Calculated properties

Ti3SnO8 (C222) by PBEsol -> average volume per atom 12.0 Å³/atom
Cu2CdGeSe3Te (#8) by LDA -> average volume per atom 23.5 Å³/atom
CdInAsS (#160) by MACE-MPA-0 (machine-learned potential) -> average volume per atom 28.1 Å³/atom
wurtzite cadmium telluride (#186), (11-20) biaxial strain, ε = +2% by r2SCAN -> average volume per atom 36.0 Å³/atom [experiment: unstrained CdTe (F-43m): volume 34.01 Å³/atom (diffraction)]